First-principles data

Calculations on the sodium yttrium bismuth oxide Na4Y3BiO8 [R-3m] with r²SCAN + SOC yield a r2SCAN gap with the coupling of 3.15 eV. Calculations on RbBe2PH2 [Cmcm] with r²SCAN + SOC yield a r2SCAN gap with the coupling of 2.86 eV. Calculations on La3O4Br [Cmcm] with r²SCAN + SOC yield a r2SCAN gap with the coupling of 4.36 eV. With r²SCAN + SOC, we obtain for the yttrium gold sulfide Y3AuS6 [P-1] a r2SCAN gap with the coupling of 0.94 eV. With r²SCAN + SOC, we obtain for CsCuBr2Cl [I4/mmm] a r2SCAN gap with the coupling of 0.12 eV. Calculations on KAsOF4 [P2_1/c] with r²SCAN + SOC yield a r2SCAN gap with the coupling of 5.00 eV. With r²SCAN + SOC, we obtain for the lead copper scandium sulfide PbCuScS3 [Cmcm] a r2SCAN gap with the coupling of 1.10 eV. Calculations on K2TaPN4 [I-4] with r²SCAN + SOC yield a r2SCAN gap with the coupling of 3.34 eV. Calculations on ordered Mg0.5Zn0.5SiO3 [Pbca] with r²SCAN + SOC yield a r2SCAN gap with the coupling of 4.67 eV. Calculations on the potassium thallium hafnium fluoride KTlHfF6 [P-31c] with r²SCAN + SOC yield a r2SCAN gap with the coupling of 5.02 eV. Calculations on K5AgO2S [P4/mmm] with r²SCAN + SOC yield a r2SCAN gap with the coupling of 1.91 eV. With r²SCAN + SOC, we obtain for potassium bismuth sulfide [R-3m] a r2SCAN gap with the coupling of 1.24 eV. As measured, it has a band gap of 1.55 eV (powder, diffuse reflectance). Calculations on K3CrO3F3 [R3] with r²SCAN + SOC yield a r2SCAN gap with the coupling of 2.79 eV. Calculations on POBr3 [Pnma] with r²SCAN + SOC yield a r2SCAN gap with the coupling of 3.49 eV. Calculations on C5H15B10IO2 [P-1] with r²SCAN + SOC yield a r2SCAN gap with the coupling of 3.91 eV. Calculations on NaBS2O8 [P2/c] with r²SCAN + SOC yield a r2SCAN gap with the coupling of 7.02 eV. Calculations on octasulfur monoxide [Pca2_1] with r²SCAN + SOC yield a r2SCAN gap with the coupling of 2.44 eV. With r²SCAN + SOC, we obtain for C26H40O2 [P-1] a r2SCAN gap with the coupling of 3.13 eV. With r²SCAN + SOC, we obtain for (H3O)2KAlF6 [Pa-3] a r2SCAN gap with the coupling of 7.89 eV. With r²SCAN + SOC, we obtain for Cs2PbHgF6 [Fm-3m] a r2SCAN gap with the coupling of 2.42 eV. Calculations on the thallium silver strontium fluoride TlAgSrF6 [P4_2nm] with r²SCAN + SOC yield a r2SCAN gap with the coupling of 1.34 eV. Calculations on cesium hydrogen sulfate [P2_1/c] with r²SCAN + SOC yield a r2SCAN gap with the coupling of 6.35 eV. With r²SCAN + SOC, we obtain for LiCaLaS3 [Pnma] a r2SCAN gap with the coupling of 2.24 eV. With r²SCAN + SOC, we obtain for BaSb2Te4 [Cmcm] a r2SCAN gap with the coupling of 0.00 eV. With r²SCAN + SOC, we obtain for lithium aluminum sulfate [C2/m] a r2SCAN gap with the coupling of 6.70 eV. With r²SCAN + SOC, we obtain for OsC3O3I2 [C2/m] a r2SCAN gap with the coupling of 2.03 eV. With r²SCAN + SOC, we obtain for the lanthanum silver titanium oxide LaAgTiO4 [P4/nmm] a r2SCAN gap with the coupling of 1.90 eV. With r²SCAN + SOC, we obtain for the cesium calcium iodide Cs3Ca2I7 [I4/mmm] a r2SCAN gap with the coupling of 3.93 eV. Calculations on MgAl2GeO6 [C2/c] with r²SCAN + SOC yield a r2SCAN gap with the coupling of 3.55 eV. Calculations on the potassium sodium cerium sulfide K2Na2CeS4 [C2/m] with r²SCAN + SOC yield a r2SCAN gap with the coupling of 1.15 eV. Calculations on ruthenium diselenide [C2/m] with r²SCAN + SOC yield a r2SCAN gap with the coupling of 0.37 eV. As measured, RuSe2 (Pa-3) has a band gap of 0.9 eV. Calculations on Ba2Ca2BiAsO [I4mm] with r²SCAN + SOC yield a r2SCAN gap with the coupling of 0.23 eV.